Ga₂NAs (P3m1) (+1% (112̄0) biaxial strain) was studied in SevenNet-0 (machine-learned potential), where its lowest optical phonon frequency at Γ (imaginary shown as negative) equals 42.33 1/cm.
K₂Pd₃Te₄ (Fmmm) was studied in PBEsol, where its θD from elastic constants equals 120.8 K.
Within WC, RbIrSe2 (P-3m1) (remark: doubtful: it includes the strain energy of another functional's geometry) is found to have an E_f of -0.60 eV/atom.
Within LDA, LaAg₂Al₃ (P6/mmm) is found to have a DOS within ~0.2 eV of EF of 0.292 states/eV per atom.
LaHg₃Si (Fmm2) was studied in AM05, where its calculated E_gap equals 0.00 eV.
Pb₂Sn₂SSe₃ (Pmm2) (uniaxial strain ε = +1.5% along [010]) was studied in PBEsol, where its strain energy Es equals 2.483 meV atom⁻¹ and its uniaxial stress (tension positive) equals 1.933 GPa.
Within PBEsol, Nb₂AlN (R3̄m) is found to have a K0 of 180 GPa.
Within r²SCAN+D3(BJ)-ATM, Bi₂Ge₂O₇ (C2/m) is found to have an E_f of -1.61 eV/atom.
Within BEEF-vdW, In₃Al₂AsSb₄ (R3m) (-1% (0001) biaxial strain) is found to have an average volume per atom of 32.6 Å^3/atom.
Within PBEsol, Ga₂SSe₂ (Cm) is found to have a harmonic mean of the directional hole effective masses of 0.753 m0, an arithmetic mean of the Voigt and Reuss shear moduli of 21.41 GPa, a Hill-averaged Young's modulus of 52.99 GPa, an isotropic Poisson ratio (VRH) of 0.237 and a longitudinal sound velocity vl (polycrystalline) of 3.635 km/s.
Within r²SCAN+rVV10, Al6As5Sb (P-4m2) is found to have a calculated minimum direct band gap of 1.352 eV.
MgLaYAl (F4̄3m) was studied in SCAN (remark: doubtful: it includes the strain energy of another functional's geometry), where its E_f equals -0.30 eV/atom.
Within r2SCAN, Na₃ZnF₆ (R3) (keeping the Na₃HgF₆ lattice) is found to have a mean nearest-neighbour distance of 2.084 Å and an average distance from the Zn site to its 6 nearest neighbors of 1.973 Å.
chalcostibite CuSbS₂ was studied in GW (G0W0@r²SCAN), where its calculated E_gap equals 1.14 eV. In the lab, it shows an optical gap of 1.4 eV (taken as an indirect edge, at an unstated temperature, by diffuse reflectance, on a powder).
Within HLE17, Sr₂Ca₂I₃Br₅ (Cm) is found to have a me* of 1.36 m0.
IrPt₄ (I4/m) (uniaxial strain ε = -1% along [110]) was studied in PBEsol, where its average volume per atom equals 14.8 Å^3/atom.